Computed values

With r2SCAN+D3(BJ)+SOC, we obtain for Y2CsRbSe4 (P-6m2) a formation energy from the elements of -2.1 eV atom⁻¹.
With AM05, we obtain for SnIn3Ca2 (Cm) (remark: doubtful: it includes the strain energy of another functional's geometry) a formation energy from the elements of -0.4 eV atom⁻¹.
With r2SCAN, we obtain for IrAuO2 (P6_3/mmc) a computed E_gap of 1.0 eV.
Calculations on NbTaTiC3 (P4mm) (in the VTaNbC3 lattice) with HSE06 yield a computed E_gap of 0.0 eV.
Calculations on SnScMg2 (P4/mmm) (ε_biax = +2.4% in the (001) plane, all other strains zero) with CHGNet 0.3.0 (machine-learned potential) (remark: without LO-TO splitting) yield a top zone-centre optical mode of 135 cm⁻¹.
With LDA, we obtain for A15 trimolybdenum silicide a volume of 14 Å3/atom. In the lab, it shows a volume of 14.58 Å³/atom (diffraction).
Calculations on As2SeSBr2 (Pm) with rVV10 yield a frequency of the highest optical mode at Γ in the computed cell of 289.6 cm⁻¹ and a ΔH_mix relative to AsSeBr (P21/m) and AsSBr (P21/m) of 2.035 meV atom⁻¹.
Calculations on PtRu (R-3m) with PBEsol+SOC yield an electronic DOS in a window of about ±0.2 eV centered on the Fermi energy of 0.987 states/eV per atom.
With rVV10, we obtain for ZrMo2O8 (C2/m) (remark: without LO-TO splitting) a top zone-centre optical mode of 955 cm⁻¹.
Calculations on Al2GaAs3 (I-4m2) (biaxial ε∥ = +1.2%, (110) plane) with PBEsol yield a volume of 23 Å3/atom.
Calculations on AuBaSi (P-6m2) with PBEsol yield an electron-phonon resistivity at 300 K of 45 μΩ·cm.
Calculations on K2NiF4-type Rb2MgF4 (I4/mmm) with LDA yield a computed min. direct gap of 6.733 eV.
With r2SCAN, we obtain for Li2GeSe2Te (Imm2) (+3% biaxial strain in the (001) plane) a distance from Te to its farthest first-shell neighbor of 2.880 Å and a strain perpendicular to the (001) plane of -3.518 %.
Calculations on calcium dioxide (C2/c) (biaxial ε∥ = -4.5%, (001) plane) with r2SCAN (remark: without LO-TO splitting) yield a top zone-centre optical mode of 924 cm⁻¹.
Calculations on InNbHf (I4mm) with HSE06 (remark: doubtful: the cell is unstable against strain in DFT) yield a second-order elastic constant C11 of 88.39 GPa, a second-order elastic constant C12 of 220.5 GPa, a second-order elastic constant C13 of 94.11 GPa, a second-order elastic constant C33 of 184.6 GPa and a second-order elastic constant C44 of 94.62 GPa.
Calculations on IrCsTe2 (R-3m) with r2SCAN+D3(BJ)-ATM (remark: doubtful) yield a low-frequency dielectric constant of 13.